1. As₃B₄P (Cm, monoclinic): DFT (PBEsol) average high-frequency dielectric constant 9.634, n∞ (orientational average) 3.104
2. HgSnSe (Cmme): rVV10 mean density of states in a window of roughly ±0.2 eV centred on EF 0.119 states/eV per atom, Hill shear modulus 11.47 GPa, aggregate Young's modulus Y (VRH) 30.63 GPa, νH 0.336, isotropic aggregate VP 2.450 km s⁻¹, transverse sound velocity vt of the polycrystalline aggregate 1.219 km s⁻¹
3. Ag₂Al₃Y (P6/mmm, hexagonal): DFT (PBEsol) (remark: without LO-TO splitting) top zone-centre optical mode 431 cm^-1
4. BiO₆PbPt (P312, trigonal), +1.2% equibiaxial strain in (0001): HSE06 hybrid DFT mean density of states in a window of roughly ±0.2 eV centred on EF 0.278 states/eV per atom, strain energy 3.072 meV per atom, ⟨σ∥⟩ (tension positive) 2.997 GPa
5. HfTaN (Pmn21): HSE06 hybrid DFT theoretical band-gap energy 0.00 eV
6. S₃Te₂Zn₅ (R3m, rhombohedral): PET-OMAD-S (machine-learned potential) (remark: without LO-TO splitting) top zone-centre optical mode 329 cm^-1
7. F₂HK (R-3m, rhombohedral): PET-MAD-S 1.6 (machine-learned potential) mean atomic volume 16.9 A^3/atom [lab value: F2HK (I4/mcm): volume 13.68 Å³/atom (diffraction)]
8. RbLiTeO4 (I-4): EV93 (remark: doubtful) hole effective mass mh* harmonically averaged over directions 4.558 m_e